Computed values

* RaF2 in Fm-3m: r2SCAN V/N 22 Å³ per atom; vs lab value: volume = 21.52 Å³/atom (diffraction)
* MnIr2 in Pnma: r2SCAN E$_f$ -0.3 eV/atom
* (AsH2Cl)(PH2Cl) in P1: r2SCAN E$_f$ -0.2 eV/atom
* rubidium calcium trichloride in Cmcm: r2SCAN net magnetic moment μ 0.0 Bohr magnetons per atom
* La$_2$Al$_3$I$_{12}$Br$_3$ in R3: r2SCAN net magnetic moment μ 0.0 Bohr magnetons per atom
* AgPbF$_8$ in P$\bar{1}$: r2SCAN net magnetic moment μ 0.0 Bohr magnetons per atom
* Cs$_2$Tl$_3$I$_5$Br$_2$ in P4/mmm: r2SCAN+rVV10, harmonic frequency of the lowest-lying optic mode at the Brillouin-zone centre (r²SCAN, imaginary taken as negative) 8 1/cm, largest vibrational wavenumber at the Brillouin-zone centre (r2SCAN, LO shift omitted) 173 1/cm, ω$_{min}$ at cell-doubling q-points (r2SCAN, negative if imaginary) 4 1/cm, max. imag. phonon freq. (r2SCAN, listed as negative, 0 if none) 0 1/cm, highest phonon frequency calculated with r2SCAN 173 1/cm, mode-averaged phonon frequency ω$_{avg}$ from the r2SCAN meta-GGA 57 1/cm
* cadmium metaarsenate in P$\bar{3}$1m: HSE06 theoretical smallest direct gap 4.64 eV
* NaCuNiF$_6$ in R3: HSE06 highest magnetic moment on any atom 1.69 Bohr magnetons, magnetisation μ$_{0M}$ 0.00 T
* BiZrF$_7$ in P2$_1$: r2SCAN net magnetic moment μ 0.0 Bohr magnetons per atom
* BaSF in C2/m: PBE mass per unit volume 4.47 g/cm3, formation energy with respect to competing phases 12 meV per atom, E$_{coh}$ 4.70 eV/atom
* K$_2$MnPoO$_6$ in Fm$\bar{3}$m: PBE+U E$_f$ -1.4 eV/atom